First-principles data

KAlS2 in #5 by PET-MAD-S 1.6 (machine-learned potential) => bulk modulus 18 GPa
Sc6YInO12 in #148 by MACE-MPA-0 (machine-learned potential) => bulk modulus 160 GPa
B20 cobalt monosilicide in #198 by PBEsol => bulk modulus 242 GPa; vs experiment: bulk modulus 207 GPa
Nb2WB6 in #166 by PBEsol => bulk modulus 313 GPa
Ni2InF8 in #12 by rVV10 (remark: not the ground state; doubtful) => bulk modulus 75 GPa
Hf2TiRh in P4/mmm by PBEsol => bulk modulus 146 GPa
FrOsF6 in #148 by PBEsol => bulk modulus 8 GPa
potassium metagallate (KGaO2) in #122 by PBEsol => bulk modulus 66 GPa
InGa4AlSb6 in P3m1 by PBEsol => bulk modulus 49 GPa
Ni3N in P-6m2 by PBEsol => bulk modulus 222 GPa
LaYGa2 in #38 by SevenNet-l3i5 (machine-learned potential) => bulk modulus 54 GPa
IrPtAl2 in #65 by MACE-MPA-0 (machine-learned potential) => bulk modulus 248 GPa
TiNbGe2Si2 in #22 by PBEsol => bulk modulus 155 GPa
chalcopyrite NaPN2 by PBEsol => bulk modulus 134 GPa
LaAuZn2Si in #44 by PET-OMat-S (machine-learned potential) => bulk modulus 87 GPa
Hg4SSe3 in #6 by Stillinger-Weber (force field) => bulk modulus 55 GPa